Net moment, by material and method

GdRu2 (P63/mmc): calculated: GGA-PBE 2.263 μB/atom; PBE0 1.903 μB/atom; r²SCAN 2.08 μB/atom; HSE06 1.987 μB/atom; LAK 1.837 μB/atom; GGA-PBEsol 2.277 μB/atom; rev-vdW-DF2 2.277 μB/atom; LDA 2.29 μB/atom | measured: 2.12 μB (saturation moment per atom, C14)
Heusler MnCoGa2 (Fm-3m): calculated: r²SCAN 1.11 μB/atom | measured: 0.335 μB (saturation moment per atom, 5 K, magnetometry)
orthoferrite YbFeO3 (Pnma): calculated: r2SCAN+U 0 μB/atom; PBE+U 0.2 μB/atom; revPBE+D3 0.742 μB/atom; RPBE 0.104 μB/atom; GGA-PBE 0.752 μB/atom; GGA-PBEsol 0.694 μB/atom; PBE+D3 0.728 μB/atom; LDA 0.402 μB/atom | measured: 0.009 μB (saturation moment per atom, orthoferrite, in a saturating field, weak ferromagnetic moment of canted antiferromagnet)
MnFeCoSi (F-43m): calculated: PBEsol+SOC 1 μB/atom; BEEF-vdW 1 μB/atom; vdW-DF-cx 1 μB/atom; LDA 0.901 μB/atom; r2SCAN+rVV10 1 μB/atom; GGA-PBE 1 μB/atom; GGA-PBEsol 1 μB/atom; r²SCAN 1 μB/atom | measured: 0.925 μB (saturation moment per atom, quaternary Heusler, Y-type (LiMgPdSn))
C15 NdPt2: calculated: GGA-PBEsol 1.098 μB/atom; r²SCAN 1.167 μB/atom; LDA 1.112 μB/atom; MS-B86bl 1.122 μB/atom; PBEsol+SOC 1.085 μB/atom; HSE06 1.236 μB/atom | measured: 0.703 μB (saturation moment per atom)
BaCoFe6O11 (R-3m): calculated: r2SCAN+U 0.368 μB/atom | measured: 0.258 μB (saturation moment per atom, Y-type, 0 K)
PrRu2Si2 (I4/mmm): calculated: GGA-PBE 0.433 μB/atom; PBE+SOC 0.419 μB/atom | measured: 0.538 μB (saturation moment per atom, bulk magnetization); 0.54 μB (saturation moment per atom, single crystal, magnetization)
cubic double perovskite Ba2FeMoO6: calculated: RPBE 0.4 μB/atom; rSCAN 0.4 μB/atom; GGA-PBEsol 0.4 μB/atom; GGA-PBE 0.4 μB/atom; vdW-DF-cx 0.4 μB/atom; r²SCAN 0.4 μB/atom; LDA 0.4 μB/atom; PBE+U 0.4 μB/atom | measured: 0.39 μB/atom (give or take 0.1, with Fe on 1.5% of the Mo sites, at 5 K, by SQUID magnetometry, on a polycrystal)